Zn3Se2Te (space group Imm2), +1.5% biaxial strain in the (001) plane by HSE06 => computed Eg 2.07 eV
hafnium niobium molybdenum carbide (HfNbMo2C4) (space group No. 65) by HSE03 => computed Eg 0.00 eV
black orthorhombic caesium lead iodide, (001) in-plane biaxial strain of +0.5% by optPBE-vdW => computed Eg 2.51 eV
Ta-Ag compound TaAg3 (space group No. 187) by optB88-vdW => computed Eg 0.00 eV
lithium triniobate (space group No. 15) by HSE06 => computed Eg 4.46 eV; vs observed: LiNb3O8 (P21/c): band gap 3.76 eV (powder, diffuse reflectance)
HfZr2S3Se3 (space group No. 156) by LDA (VWN) => computed Eg 0.51 eV
Zr-Pt-Cu-Sn compound ZrPtCuSn (space group No. 216) by PBEsol => computed Eg 0.00 eV
potassium gold iodide (K5AuI4) (space group No. 12) by r²SCAN+rVV10 => computed Eg 3.73 eV
Sc3GaN4 (space group I4/mmm), at 10 GPa by WC => computed Eg 0.44 eV
Er4PSb3 (space group No. 65) by HSE06 => computed Eg 0.00 eV
Zr-Mo-Ru compound ZrMoRu (space group No. 107), in the unit cell of ZrTaRu by HSE12s => computed Eg 0.00 eV
Cu2ZnSnS2Se2 (space group Fmm2) by r²SCAN+D3(BJ)-ATM => computed Eg 0.17 eV
RbAuICl (space group No. 160) by evGW@r²SCAN => computed Eg 6.75 eV
Ba-Ca-Ir-Ga compound BaCaIrGa (space group No. 160) by HSE06 => computed Eg 0.00 eV
AlInGa4PAs5 (space group Pmm2) by DD-RSH-CAM => computed Eg 1.58 eV
indium gallium oxide (InGaO3) (space group No. 161), (0001) in-plane biaxial strain of +1.5% by r²SCAN+D3(BJ)-ATM => computed Eg 2.24 eV; vs observed: unstrained InGaO3 (β-Ga2O3 type, C2/m): band gap 3.3 eV (approximate)
ScTaN2O (space group No. 26) by MN12-SX => computed Eg 2.57 eV
magnesium tin sulfide (MgSn2S3) (space group No. 139) by GLLB-SC => computed Eg 1.32 eV
hafnium nickel phosphide (HfNiP) (space group No. 194) by HSE06 => computed Eg 0.00 eV
MgCd2STe2 (space group No. 5) by HSE06 (remark: doubtful) => computed Eg 1.17 eV
titanium tantalum cobalt silicide (TiTaCo2Si2) (space group No. 38), (010) in-plane biaxial strain of -3.6% by PBEsol => computed Eg 0.00 eV
ZrPt2S2Se4 (space group No. 156), [11-20]–[1-100] shear strain: +3% by HISS (remark: doubtful) => computed Eg 0.26 eV
BaSrCa2O2Se2 (space group No. 156) by HSE06 => computed Eg 3.63 eV
scheelite-type hafnium germanate, under biaxial strain of +2.4% in the (001) plane, other dimensions fixed by DD-RSH-CAM+SOC => computed Eg 7.15 eV